DFT results

We ran PBE on CaCu5-type LaCo5 (P6/mmm) (ε_biax = +0.75% in the (0001) plane) and found that its unit-cell parameter a is 5.074 angstrom, its lattice parameter c is 3.927 angstrom, its ρ is 8.224 g cm⁻³, its average nearest-neighbor distance is 2.530 angstrom, its smallest first-neighbour distance of cobalt is 2.450 angstrom and its longest Co–X distance (X = first-shell neighbor) is 2.537 angstrom. In the lab, unstrained LaCo5 (P6/mmm) shows a = 5.11, c = 3.97 Å and a density of 8.03 g/cm³ (approximate).